At the DFT (PBE) level, ferroelectric LiNbO₃ shows a B_0 of 103 GPa. When it is measured, the bulk modulus is 112 GPa.
According to PET-MAD-S 1.6 (machine-learned potential), InAlS3 in R3c has a B_0 of 88 GPa.
According to DFT (PBE), tetragonal WGeSi in I4mm has a B_0 of 193 GPa.
According to MACE-MPA-0 (machine-learned potential), monoclinic YLu₃O₃S₃ in Pm has a B_0 of 63 GPa.
According to Stillinger-Weber (force field), monoclinic Cd₂Zn₈Te₃S₃Se₄ in Pm has a B_0 of 72 GPa.
According to MACE-MPA-0+D3(BJ) (machine-learned potential), LaYGeI2 in R3m has a B_0 of 33 GPa.
At the vdW-DF-cx level, Sc3MgC in Pm-3m shows a B_0 of 87 GPa.
According to SevenNet-l3i5 (machine-learned potential), monoclinic MgCdZn₂O₄ in Pm has a B_0 of 114 GPa.
At the MACE-MPA-0 (machine-learned potential) level, hexagonal Mg₂PCl in P-6m2 shows a B_0 of 53 GPa.
According to PET-MAD-S 1.6 (machine-learned potential), monoclinic Au₃Cu₅Sn₈ in P2/m has a B_0 of 83 GPa.
According to MACE-MPA-0 (machine-learned potential), tetragonal TiNb₂CN₂ in I4mm has a B_0 of 288 GPa.
According to PET-MAD-S 1.6 (machine-learned potential), ZrRuV in P-62m has a B_0 of 146 GPa.
At the PET-OMat-S (machine-learned potential) level, monoclinic W₂MoGe₂Si₄ in C2/m shows a B_0 of 194 GPa.
At the PET-OMAD-S (machine-learned potential) level, orthorhombic SnCSi₁₀ in C222 shows a B_0 of 94 GPa.
At the MACE-MPA-0 (machine-learned potential) level, tetragonal Lu₂Si₄TaNbO₁₆ in P-4m2 shows a B_0 of 203 GPa.
At the PET-OMat-S+D3(BJ) (machine-learned potential) level, trigonal In₂Ga₂S₂TeSe in P31m shows a B_0 of 28 GPa.
At the MACE-MPA-0 (machine-learned potential) level, orthorhombic Pd₄Ni₂Sn₃ in Amm2 shows a B_0 of 134 GPa.
At the DFT (PBE) level, B1 MgO shows a B_0 of 153 GPa. In experiments on it, the bulk modulus is 163.1 GPa (experimental value quoted from Sinogeikin and Bass).
At the PET-OMat-S (machine-learned potential) level, hexagonal Ni₆PGaSn in P-6 shows a B_0 of 157 GPa.
At the SevenNet-0 (machine-learned potential) level, rhombohedral NaLi₃Ta₄O₁₂ in R32 shows a B_0 of 128 GPa.
According to PET-OMat-S (machine-learned potential), monoclinic Ag₂CuAl₂ in C2/m has a B_0 of 95 GPa.
According to PET-MAD-S 1.6 (machine-learned potential), trigonal Zn₆Se₂STe₃ in P31m has a B_0 of 54 GPa.
At the AM05 level, rock-salt YS shows a B_0 of 102 GPa. In the lab, YS (Fm-3m) shows a bulk modulus of 96.95 GPa (single crystal, from ultrasonic single-crystal elastic constants).
At the PET-MAD-S 1.6 (machine-learned potential) level, monoclinic Zr₅C₂N₃ in C2/m shows a B_0 of 215 GPa.
At the DFT (PBEsol) level, CsKGeF6 in P3m1 shows a B_0 of 15 GPa.
At the PET-OMat-S (machine-learned potential) level, monoclinic Cu₂Ga₂S₃Se in C2 shows a B_0 of 71 GPa.
At the DFT (r2SCAN) level, anatase-type SnO₂ shows a B_0 of 166 GPa. As measured, SnO2 (cassiterite, P42/mnm) has a bulk modulus of 218 GPa (isothermal).
At the PET-OMAD-S (machine-learned potential) level, Nb2SiC in P4/mmm shows a B_0 of 207 GPa.
At the MACE-MPA-0+D3(BJ) (machine-learned potential) level, monoclinic Hg₇Se₂Te₅ in Cm shows a B_0 of 39 GPa.
At the MACE-MPA-0 (machine-learned potential) level, rhombohedral MgZnSnSiO₆ in R3 shows a B_0 of 103 GPa.
According to DFT (PBEsol), rhombohedral ScAlIn₂O₆ in R3 has a B_0 of 184 GPa.
According to PET-MAD-S 1.6 (machine-learned potential), Mg2Cd4Te5S in Cm has a B_0 of 40 GPa.